Li5NBr2 (Immm) / DSH / calculated largest gap near E_F 4.656 eV / calculated energy of the lowest unoccupied state relative to the highest occupied state 4.656 eV
ordered Ga0.5Al0.5Te0.375Se0.625 (P3m1) / HSE06+D3(BJ) / calculated largest gap near E_F 1.336 eV / calculated energy of the lowest unoccupied state relative to the highest occupied state 1.336 eV
ordered ZnGe0.5Si0.5N2 (I-42m) / DD-r2SCANH / calculated largest gap near E_F 3.789 eV / calculated energy of the lowest unoccupied state relative to the highest occupied state 3.789 eV
Ag2CdSiSe2Te2 (C2) / HSE06 hybrid DFT / calculated largest gap near E_F 1.275 eV / calculated energy of the lowest unoccupied state relative to the highest occupied state 1.275 eV
antifluorite Mg2C, Se_C, substituted fraction x = 1/16 / HSE06 hybrid DFT (remark: doubtful: the moment doesn't fit the electron count, so bands are partly filled on this k-mesh) / calculated largest gap near E_F 0.832 eV / calculated energy of the lowest unoccupied state relative to the highest occupied state 0.000 eV / total spin magnetic moment of the cell 1 μ_B / largest single-site spin moment (m_max) 0.009 μ_B
Mg3Pb4Se7 (C2/m), neutral v_Mg (site 1 of 2), 42-atom host supercell / HSE06 hybrid DFT / calculated largest gap near E_F 1.205 eV / calculated energy of the lowest unoccupied state relative to the highest occupied state 0.000 eV
Ge5Si2 (Cm) / HSE06 hybrid DFT / calculated largest gap near E_F 0.995 eV / calculated energy of the lowest unoccupied state relative to the highest occupied state 0.995 eV
SrAlVO5 (C2/c), neutral vanadium-on-strontium antisite, 32-atom host supercell / DFT (PBEsol) (remark: doubtful) / calculated largest gap near E_F 1.865 eV
benitoite-type BaSi4O9, Pt_Si (6-fold site), substituted fraction x = 1/8 / DFT (PBEsol) / calculated largest gap near E_F 3.039 eV / calculated energy of the lowest unoccupied state relative to the highest occupied state 3.039 eV
WZ InP, Ti_In, substituted fraction x = 1/24 / RS-DDH / calculated largest gap near E_F 1.217 eV / calculated energy of the lowest unoccupied state relative to the highest occupied state 0.325 eV / total spin magnetic moment of the cell 1 μ_B / largest single-site spin moment (m_max) 0.019 μ_B [expt.: InP (P63mc): band gap = 1.42 eV (nanostructure, 300 K, photoluminescence)]
LuBi3O6 (R-3) / HISS+SOC / calculated largest gap near E_F 3.946 eV / calculated energy of the lowest unoccupied state relative to the highest occupied state 3.946 eV
RbGeF2Cl (P21/m) / DD-RSH-CAM / calculated largest gap near E_F 6.434 eV / calculated energy of the lowest unoccupied state relative to the highest occupied state 6.434 eV
In2Ga3AlAs6 (P2), neutral v_As (next to 2 Ga and 2 In), 24-atom host supercell / r2SCAN meta-GGA / calculated largest gap near E_F 0.570 eV / calculated energy of the lowest unoccupied state relative to the highest occupied state 0.000 eV
monoclinic AlNbO4 (C2/m), Cd_Nb, x_Cd = 25% / DD-r2SCANH (remark: doubtful) / calculated largest gap near E_F 3.373 eV
FeSeS (P21/c) / DFT (PBEsol) / calculated largest gap near E_F 0.588 eV / calculated energy of the lowest unoccupied state relative to the highest occupied state 0.588 eV
CdIn2O4 (I41/amd) / DFT (PBEsol) / calculated largest gap near E_F 0.947 eV / calculated energy of the lowest unoccupied state relative to the highest occupied state 0.947 eV
WO3 (Pm-3m) / DFT-LDA / calculated largest gap near E_F 0.537 eV / calculated energy of the lowest unoccupied state relative to the highest occupied state 0.537 eV [expt.: WO3 (P21/c): band gap = 2.6 eV]
GeSi11 (R3), neutral Si_Ge, 48-atom host supercell / r2SCAN+rVV10 / calculated largest gap near E_F 0.551 eV / calculated energy of the lowest unoccupied state relative to the highest occupied state 0.551 eV
YbMgSn (P31m) / r2SCAN0 (remark: 4f levels left out) / calculated largest gap near E_F 0.581 eV / calculated energy of the lowest unoccupied state relative to the highest occupied state 0.581 eV
Al3BP2As2 (Pmm2) / r2SCAN+D3(BJ)-ATM / calculated largest gap near E_F 0.969 eV / calculated energy of the lowest unoccupied state relative to the highest occupied state 0.969 eV
MgBi2Te4 (R-3m), neutral Te_Bi, 28-atom host supercell / r2SCAN+D3(BJ)-ATM / calculated largest gap near E_F 0.269 eV / calculated energy of the lowest unoccupied state relative to the highest occupied state 0.000 eV
In2GaAlAs4 (P-4m2) / HSE06 hybrid DFT / calculated largest gap near E_F 1.062 eV / calculated energy of the lowest unoccupied state relative to the highest occupied state 1.062 eV
In3SeF7, O substituting for F (site 1 of 3) in a sheet, 1 in 21 / r2SCAN+rVV10 / calculated largest gap near E_F 3.375 eV / calculated energy of the lowest unoccupied state relative to the highest occupied state 0.000 eV
Li2FeAlO4 (Pmn21) / r2SCAN meta-GGA / calculated largest gap near E_F 2.563 eV / calculated energy of the lowest unoccupied state relative to the highest occupied state 2.563 eV
Ba4SbSe2Br (I4/mmm), neutral Br vacancy, 32-atom cell / HSEsol / calculated largest gap near E_F 0.804 eV / calculated energy of the lowest unoccupied state relative to the highest occupied state 0.804 eV / total spin magnetic moment of the cell 1 μ_B / largest single-site spin moment (m_max) 0.013 μ_B
perovskite YTiO3, Mg_Y, substituted fraction x = 1/8 / r2SCAN+rVV10 / calculated largest gap near E_F 3.155 eV / calculated energy of the lowest unoccupied state relative to the highest occupied state 0.000 eV [expt.: undoped YTiO3 (orthorhombic perovskite, Pnma): band gap = 1.0 eV (Mott gap)]
ordered Hf0.75Ti0.25Se2, 2D slab / HISS / calculated largest gap near E_F 1.262 eV / calculated energy of the lowest unoccupied state relative to the highest occupied state 1.262 eV
Si2CN4 (Aea2), Rh_Si, x_Rh = 6.25% / B3PW91 / calculated largest gap near E_F 1.921 eV / calculated energy of the lowest unoccupied state relative to the highest occupied state 1.921 eV / total spin magnetic moment of the cell 1 μ_B / largest single-site spin moment (m_max) 0.464 μ_B
B-V2O5 (C2/c) / LC-ωPBE / calculated largest gap near E_F 8.248 eV / calculated energy of the lowest unoccupied state relative to the highest occupied state 8.248 eV [expt.: V2O5 (Pmmn): band gap = 2.2 eV]
Ba2AuO2Br (R-3m), Te_Br, substituted fraction x = 1/4 / r2SCAN meta-GGA / calculated largest gap near E_F 2.480 eV / calculated energy of the lowest unoccupied state relative to the highest occupied state 0.000 eV
La3BiO7 (Cmcm), Lu_La (7-fold site), substituted fraction x = 1/12 / HSEsol / calculated largest gap near E_F 2.872 eV / calculated energy of the lowest unoccupied state relative to the highest occupied state 2.872 eV
YTiSi2O7 (C2), H_O (site 2 of 4), x_H = 4.76% / HSE06 hybrid DFT / calculated largest gap near E_F 2.652 eV / calculated energy of the lowest unoccupied state relative to the highest occupied state 1.569 eV / total spin magnetic moment of the cell 4 μ_B / largest single-site spin moment (m_max) 1.309 μ_B